Compound & Symmetry & System & measured & Theory & Remark & Result \\
\hline
MnB2 & R-3m & - & MnB2 (P6/mmm): formation enthalpy -0.325 eV/atom (298 K) & LDA & doubtful: it includes the strain energy of another functional's geometry & heat of formation -0.36 eV per atom \\
L12 FePt3 & Pm-3m & +0.8% uniaxial strain along [111] & unstrained FePt3 (Pm-3m): volume 14.42 Å³/atom (diffraction) & r2SCAN & not the ground state & V/N 14.8 Å³ per atom \\
InBNP & C2/m & - & - & HSE03 & - & calculated smallest valence-to-conduction band gap at the same k-point 2.034 eV; hole effective mass m$_{h}$* harmonically averaged over directions 0.423 m₀ \\
CO$_{2}$ & P4$_{2}$/mnm & - & - & TASK & doubtful & hole effective mass m$_{h}$* harmonically averaged over directions 3.494 m₀ \\